{"formula": "Zr6Co4GeSi5", "sg": "Cm", "xc": "PBEsol", "unit-cell parameter a [angstrom]": 9.901, "b lattice parameter [angstrom]": 3.829, "lattice parameter c [angstrom]": 12.93, "angle between the a and c axes of the conventional cell [degrees]": 90.82}
{"formula": "Si6Sr", "sg": "Cmcm", "xc": "LDA", "unit-cell parameter a [angstrom]": 4.459, "b lattice parameter [angstrom]": 10.13, "lattice parameter c [angstrom]": 11.50, "mass density [g/cm³]": 3.275, "average nearest-neighbor distance ⟨dNN⟩ [angstrom]": 2.476, "average bond length from Sr to its 18 closest atoms [angstrom]": 3.350, "observed": "b = 10.256, c = 11.698 Å (293 K, Guinier X-ray powder diffraction, on the paper's own axes)"}
{"formula": "Cu2ZnO4", "sg": "Fddd", "xc": "PBE", "unit-cell parameter a [angstrom]": 7.749, "b lattice parameter [angstrom]": 7.754, "lattice parameter c [angstrom]": 10.88}
{"formula": "IrRh", "sg": "Pmmm", "xc": "PBE", "unit-cell parameter a [angstrom]": 2.722, "b lattice parameter [angstrom]": 3.854, "lattice parameter c [angstrom]": 8.161, "mass density [g/cm³]": 17.17, "average nearest-neighbor distance ⟨dNN⟩ [angstrom]": 2.716, "shortest interatomic distance d_min [angstrom]": 2.713}
{"formula": "IrSn2", "sg": "Fm-3m", "xc": "PBEsol", "unit-cell parameter a [angstrom]": 6.347, "observed": "a = 6.338 Å (fluorite type)"}
{"formula": "ordered HgSe0.75Te0.25", "sg": "P3m1", "case": "In-for-Hg substitution (site 1 of 4), 1-in-16 replacement", "xc": "r2SCAN", "unit-cell parameter a [angstrom]": 4.468, "lattice parameter c [angstrom]": 14.48, "average distance from the dopant site to its 4 nearest neighbors [angstrom]": 2.760, "ΔV_atom/V_atom [%]": 0.810}
{"formula": "NaNO2", "sg": "Imm2", "xc": "r2SCAN", "unit-cell parameter a [angstrom]": 3.457, "b lattice parameter [angstrom]": 5.384, "lattice parameter c [angstrom]": 5.497, "mass density [g/cm³]": 2.240, "average nearest-neighbor distance ⟨dNN⟩ [angstrom]": 1.556, "shortest interatomic distance d_min [angstrom]": 1.266, "observed": "a = 3.518, b = 5.382, c = 5.535 Å (120 K, on the paper's own axes), density = 2.15 g/cm³"}
{"formula": "C2SiV", "sg": "P3m1", "xc": "r2SCAN", "unit-cell parameter a [angstrom]": 3.115, "lattice parameter c [angstrom]": 10.37}
{"formula": "Al2GaPSb2", "sg": "P3m1", "xc": "PBE", "unit-cell parameter a [angstrom]": 4.228, "lattice parameter c [angstrom]": 20.78, "mass density [g/cm³]": 4.111, "average nearest-neighbor distance ⟨dNN⟩ [angstrom]": 2.535, "average bond length from P to its 4 closest atoms [angstrom]": 2.495}
{"formula": "ordered Mg0.5Zn0.5O", "sg": "Pmn21", "case": "Al-for-Mg substitution, with 25% aluminum, at +2% equibiaxial strain parallel to the (001) plane ({0001} in the hexagonal setting)", "xc": "PBEsol", "unit-cell parameter a [angstrom]": 3.334, "b lattice parameter [angstrom]": 5.719, "lattice parameter c [angstrom]": 5.074, "average distance from the dopant site to its 4 nearest neighbors [angstrom]": 1.822, "ΔV_atom/V_atom [%]": 0.786}
{"formula": "Al2Co3Ir3", "sg": "P-6m2", "case": "Ni-for-Co substitution, doped with 16.7% nickel", "xc": "PBEsol", "unit-cell parameter a [angstrom]": 5.339, "lattice parameter c [angstrom]": 4.105, "average distance from the dopant site to its 12 nearest neighbors [angstrom]": 2.616, "ΔV_atom/V_atom [%]": 0.185}
{"formula": "α-potassium hydrogen difluoride", "sg": "I4/mcm", "case": "Rb-for-K substitution, 1-in-8 replacement", "xc": "r2SCAN", "unit-cell parameter a [angstrom]": 5.636, "lattice parameter c [angstrom]": 6.774, "average distance from the dopant site to its 8 nearest neighbors [angstrom]": 2.824, "ΔV_atom/V_atom [%]": 2.068}
{"formula": "ordered In0.5Ga0.5Te", "sg": "R-3m", "xc": "PBEsol", "unit-cell parameter a [angstrom]": 4.262, "lattice parameter c [angstrom]": 20.48}
{"formula": "VSe2 (vanadium diselenide)", "sg": "P-3m1", "case": "As-for-Se substitution, 1-in-16 doping, with +1.5% equibiaxial strain parallel to (0001)", "xc": "PBE+D3(BJ)", "unit-cell parameter a [angstrom]": 3.342, "lattice parameter c [angstrom]": 5.831, "average distance from the dopant site to its 3 nearest neighbors [angstrom]": 2.496, "ΔV_atom/V_atom [%]": -1.420}
{"formula": "Cd3SSe2", "sg": "Cm", "xc": "PBEsol", "unit-cell parameter a [angstrom]": 22.07, "b lattice parameter [angstrom]": 4.247, "lattice parameter c [angstrom]": 6.929}
{"formula": "Hf2NbSc", "sg": "Pmm2", "xc": "PBE", "unit-cell parameter a [angstrom]": 3.118, "b lattice parameter [angstrom]": 4.989, "lattice parameter c [angstrom]": 5.544}
{"formula": "CdSnAs2 (cadmium tin arsenide)", "sg": "R-3m", "case": "Al-for-Sn substitution, 1-in-7 replacement", "xc": "PBEsol", "unit-cell parameter a [angstrom]": 3.951, "lattice parameter c [angstrom]": 19.52, "average distance from the dopant site to its 6 nearest neighbors [angstrom]": 2.636, "ΔV_atom/V_atom [%]": -1.563}
{"formula": "HfTi2N3", "sg": "I4/mmm", "case": "Nb substituting for Hf, 1 in 5", "xc": "PBEsol", "unit-cell parameter a [angstrom]": 3.054, "lattice parameter c [angstrom]": 12.92, "average distance from the dopant site to its 6 nearest neighbors [angstrom]": 2.171, "ΔV_atom/V_atom [%]": -0.744}
{"formula": "CdSeO3 (cadmium selenite)", "sg": "Pnma", "case": "Sb-for-Se substitution, doped with 12.5% antimony", "xc": "PBEsol", "unit-cell parameter a [angstrom]": 6.249, "b lattice parameter [angstrom]": 8.092, "lattice parameter c [angstrom]": 5.368, "average distance from the dopant site to its 3 nearest neighbors [angstrom]": 1.942, "ΔV_atom/V_atom [%]": 0.450}
{"formula": "CaCu5", "sg": "P6/mmm", "xc": "PBEsol", "unit-cell parameter a [angstrom]": 5.008, "lattice parameter c [angstrom]": 4.015, "observed": "a = 5.082, c = 4.078 Å (CaCu5 type)"}
{"formula": "Br3PSc2", "sg": "P4/mmm", "xc": "PBE", "unit-cell parameter a [angstrom]": 5.375, "lattice parameter c [angstrom]": 5.315}
{"formula": "CrOBr", "case": "sheet", "xc": "PBE", "unit-cell parameter a [angstrom]": 3.309, "b lattice parameter [angstrom]": 3.884, "average nearest-neighbor distance ⟨dNN⟩ [angstrom]": 2.157, "vertical height h between the lowest and highest atoms [angstrom]": 5.386, "average bond length from Cr to its 4 closest atoms [angstrom]": 2.028}
{"formula": "CoCu", "sg": "P-6m2", "xc": "PBEsol", "unit-cell parameter a [angstrom]": 2.454, "lattice parameter c [angstrom]": 4.175}
{"formula": "Ge2Sc2Te5", "sg": "P-3m1", "case": "As-for-Te substitution (next to 6 Ge), 1-in-20 replacement", "xc": "rev-vdW-DF2", "unit-cell parameter a [angstrom]": 4.138, "average distance from the dopant site to its 6 nearest neighbors [angstrom]": 2.761, "ΔV_atom/V_atom [%]": -1.855}
{"formula": "ordered Cd0.25Hg0.75Se0.25Te0.75", "sg": "R3m", "xc": "PBEsol", "unit-cell parameter a [angstrom]": 9.069, "lattice parameter c [angstrom]": 11.14, "mass density [g/cm³]": 7.381, "average nearest-neighbor distance ⟨dNN⟩ [angstrom]": 2.730, "average bond length from Se to its 4 closest atoms [angstrom]": 2.694}
{"formula": "MoS4V", "sg": "P-6m2", "case": "P-for-S substitution (next to 3 Mo), 1-in-16 replacement", "xc": "PBE+D3(BJ)", "unit-cell parameter a [angstrom]": 3.156, "lattice parameter c [angstrom]": 11.60, "average distance from the dopant site to its 3 nearest neighbors [angstrom]": 2.419, "ΔV_atom/V_atom [%]": -1.124}
{"formula": "Cs2TeI6 (cesium hexaiodotellurate)", "sg": "Fm-3m", "xc": "r2SCAN", "unit-cell parameter a [angstrom]": 11.90, "mass density [g/cm³]": 4.556, "average nearest-neighbor distance ⟨dNN⟩ [angstrom]": 3.234, "shortest interatomic distance d_min [angstrom]": 2.957, "observed": "a = 11.7 Å, density = 4.7 g/cm³ (cubic)"}
{"formula": "MnSe2", "case": "(001) film, about 9 Å thick", "xc": "PBEsol", "remark": "not the ground state", "unit-cell parameter a [angstrom]": 5.795, "b lattice parameter [angstrom]": 5.795, "average nearest-neighbor distance ⟨dNN⟩ [angstrom]": 2.363, "vertical height h between the lowest and highest atoms [angstrom]": 7.650}
{"formula": "ordered Sn0.5Si0.5C", "sg": "I-42d", "case": "Pb-for-Sn substitution, 1-in-8 replacement", "xc": "PBE", "unit-cell parameter a [angstrom]": 4.759, "lattice parameter c [angstrom]": 9.333, "average distance from the dopant site to its 4 nearest neighbors [angstrom]": 2.262, "ΔV_atom/V_atom [%]": 0.800}
{"formula": "AsIn6P4Sb", "sg": "Cm", "case": "Se-for-P substitution (site 1 of 4), doped with 25% selenium", "xc": "r2SCAN", "unit-cell parameter a [angstrom]": 22.65, "b lattice parameter [angstrom]": 4.355, "lattice parameter c [angstrom]": 7.511, "average distance from the dopant site to its 4 nearest neighbors [angstrom]": 2.758, "ΔV_atom/V_atom [%]": 5.033}
{"formula": "ordered Mg0.25Zn0.75O", "sg": "Pm", "case": "N-for-O substitution (site 4 of 4), doped with 6.25% nitrogen", "xc": "PBE", "unit-cell parameter a [angstrom]": 5.271, "b lattice parameter [angstrom]": 3.306, "lattice parameter c [angstrom]": 5.659, "average distance from the dopant site to its 4 nearest neighbors [angstrom]": 1.997, "ΔV_atom/V_atom [%]": 0.270}
{"formula": "Pt4InSb", "sg": "C2/m", "xc": "PBEsol", "unit-cell parameter a [angstrom]": 8.458, "b lattice parameter [angstrom]": 3.951, "lattice parameter c [angstrom]": 7.715, "mass density [g/cm³]": 14.79, "average nearest-neighbor distance ⟨dNN⟩ [angstrom]": 2.670, "angle between the a and c axes of the conventional cell [degrees]": 117.7}